Within GAM, bcc Ta ((111) plane strained biaxially by +0.5%) is found to have an average volume per atom of 18.5 Å^3/atom. Experiment gives unstrained Ta (Im-3m) a volume of 18.01 Å³/atom (diffraction).
tetragonal TaNb2Mn3 (I4/mmm, #139) was studied in r²SCAN, where its mean density of states in a window of roughly ±0.4 eV centred on E_F equals 0.316 states/eV per atom.
Within OFR2, tetragonal Ni3Fe (I4/mmm, #139) is found to have a mean density of states in a window of roughly ±0.2 eV centred on E_F of 0.943 states/eV per atom, an average v_F of 2.491 10⁵ m/s, a spin polarization around the Fermi energy of -66.67 % and a largest single-site spin moment (m_max) of 2.856 μB. Experiment gives Ni3Fe (Pm-3m) an ordered moment of 2.97 μB (for Fe, neutron diffraction).
orthorhombic Mo2ReSnS8 (Amm2, #38) was studied in optB88-vdW, where its computed bandgap energy equals 0.00 eV.